First-principles data

HfGe5N8 (F-43m) / HSE / calculated E_gap: 3.1 eV
GeS2 (P21/c) / rVV10 / calculated E_gap: 1.8 eV; vs expt.: GeS2 (phase not stated): band gap 3.4 eV
LiYSe2 (P3m1, #156) / DD-r2SCANH / calculated E_gap: 3.5 eV
Ag2Al2STeSe2 (C2, #5), ε_biax = +1% in the (001) plane, all other strains zero / PBEsol+D3(BJ) / calculated E_gap: 1.1 eV
InAlSb2 (Pmm2) / MS1 / calculated E_gap: 0.7 eV
SrTiN2 (R-3m, #166), at the lattice parameters of SrHfN2 / GW (G0W0@r2SCAN) / calculated E_gap: 0.6 eV; vs expt.: unstrained SrTiN2 (P4/nmm): band gap 1.63 eV (polycrystal, optical absorption edge)
GeSi3 (P3m1, #156), at 8 GPa / HSE / calculated E_gap: 0.8 eV
BeAg2GeTe3Se (P1, #1), ε_biax = +3% in the (001) plane, all other strains zero / PBEsol+D3 / calculated E_gap: 0.3 eV
In3Ga2B2P7 (R3m, #160) / r²SCAN (remark: doubtful: the gap is so narrow that the bands may be crossed or inverted) / calculated E_gap: 0.1 eV
ZrVGa (P4/nmm), on the lattice of ZrVSi / optB86b-vdW / calculated E_gap: 0.0 eV
Ag2Cd2In2TeSe5 (P1), on the lattice of Ag2Zn2In2TeSe5 / PBEsol+D3(BJ) (remark: doubtful: the gap is so narrow that the bands may be crossed or inverted) / calculated E_gap: 0.1 eV
Cs2ThBr6 (P-3m1, #164) / GGA-PBEsol / calculated E_gap: 4.0 eV
CuRh2Al4 (Cmmm) / rSCAN / calculated E_gap: 0.0 eV
CdMg4S4Se (I-4m2, #119) / r²SCAN / calculated E_gap: 3.1 eV
In3GaAl2N6 (P3m1, #156), -2.4% equibiaxial strain in (0001) / HSE / calculated E_gap: 1.5 eV
Na2Ti2O5 (C2/m, #12) / PBE0 / calculated E_gap: 5.6 eV
CdAlGaSe3Te (P1, #1) / HSE / calculated E_gap: 2.5 eV
half-Heusler TiPtGe (F-43m, #216), ε_biax = +3% in the (110) plane, all other strains zero / DSH+SOC / calculated E_gap: 1.1 eV
Ga4As3Sb (Amm2, #38), at the lattice parameters of In4As3Sb / HSE / calculated E_gap: 0.0 eV; vs expt.: GaAs0.75Sb0.25 (alloy, F-43m): band gap 1.08 eV (film, 300 K, photoemission)
HfC2 (P6/mmm, #191), at the lattice parameters of HfB2 / HSE / calculated E_gap: 0.0 eV
NaSbOCl4 (C2/m, #12) / DD-r2SCANH+SOC / calculated E_gap: 3.6 eV
V2N (Pnnm, #58) / HSE / calculated E_gap: 0.0 eV
BiNbO4 (C2/c, #15), -1% equibiaxial strain in (001) / LC-ωPBE / calculated E_gap: 8.9 eV; vs expt.: unstrained BiNbO4 (phase not stated): band gap 3.5 eV
In2Ga2S3Se (P3m1, #156), at 3 GPa / r²SCAN / calculated E_gap: 1.4 eV
In2ZnSiTe4 (I-42m, #121) / HSE / calculated E_gap: 0.2 eV
CdHgZn6Se8 (P3m1, #156) / DD-r2SCANH / calculated E_gap: 1.5 eV
ZrTeHBr (R3m, #160) / DFT-LDA / calculated E_gap: 1.3 eV
SiN2 (Pa-3, #205), ε_biax = +2.4% in the (001) plane, all other strains zero / GGA-PBEsol / calculated E_gap: 4.7 eV
In2GaP2Sb (Cm) / HSE12+SOC / calculated E_gap: 0.8 eV
SrSnBr4 (P2/m) / M06-HF / calculated E_gap: 7.9 eV
Sc2AlN3 (P-3m1, #164), +1.6% equibiaxial strain in (0001) / HSE / calculated E_gap: 1.4 eV
AgAuS2 (C2/m, #12), uniaxial ε_[100] = +2%, ε⊥ = 0 / HSE06+D3(BJ) (remark: doubtful) / calculated E_gap: 0.7 eV